Computed values

compound	space group	case	theory	result	experiment
chalcopyrite ZnSiAs2	I-42d	Ga substituting for Si, 12.5% Ga	PBEsol	calculated maximum gap around the Fermi energy 1.057 eV; calculated occupied-unoccupied gap 0.000 eV	undoped ZnSiAs2 (I-42d): band gap = 1.7 eV
MgZn4S3Te2	R3m	-	HSE06	calculated maximum gap around the Fermi energy 1.320 eV; calculated occupied-unoccupied gap 1.320 eV	-
SrScAgTe3	P2_1/m	-	HISS	calculated maximum gap around the Fermi energy 1.317 eV; calculated occupied-unoccupied gap 1.317 eV	-
delta-GaSe	P63mc	Al substituting for Ga (site 2 of 4), 1 in 24	LDA	calculated maximum gap around the Fermi energy 0.745 eV; calculated occupied-unoccupied gap 0.745 eV	GaSe (P63mc): band gap = 3.0 eV (film, 2 layers, 77 K, scanning tunnelling spectroscopy)
FrYO2	P6_3/mmc	-	HSE06	calculated maximum gap around the Fermi energy 3.980 eV; calculated occupied-unoccupied gap 3.980 eV	-
perovskite SrHfS3	Pnma	scandium dopant on a strontium site (ScSr), 1 in 8	HSE06	calculated maximum gap around the Fermi energy 2.316 eV; calculated occupied-unoccupied gap 0.000 eV	-
Cs2NaGaF6	R-3m	strontium dopant on a cesium site (SrCs) (19-fold site), 1 in 8	B3LYP	calculated maximum gap around the Fermi energy 4.348 eV; calculated occupied-unoccupied gap 2.161 eV; total spin magnetic moment of the cell 1 μB	-
ZrSn4S6Se4	P3m1	Te substituting for S (site 4 of 6), 1 in 18	revPBE0	calculated maximum gap around the Fermi energy 1.994 eV; calculated occupied-unoccupied gap 1.994 eV	-
In2PBi	I-42d	neutral phosphorus vacancy (VP), 32-atom cell	HSE06	calculated maximum gap around the Fermi energy 0.400 eV; calculated occupied-unoccupied gap 0.000 eV	-
wurtzite BP	-	manganese dopant on a boron site (MnB), 1 in 36	DD-r2SCANH	calculated maximum gap around the Fermi energy 0.516 eV; calculated occupied-unoccupied gap 0.000 eV; total spin magnetic moment of the cell 4 μB; maximum site-projected spin moment 3.623 μB	undoped BP (zinc blende, F-43m): band gap = 2.0 eV
GaAlAsSb	P-4m2	neutral aluminum vacancy (VAl) (next to 4 Sb), 32-atom cell	HSE06	calculated maximum gap around the Fermi energy 0.542 eV; calculated occupied-unoccupied gap 0.000 eV	-
ScSb3Se4Te2	P1	-	r2SCAN+D3(BJ)	calculated maximum gap around the Fermi energy 0.799 eV; calculated occupied-unoccupied gap 0.799 eV	-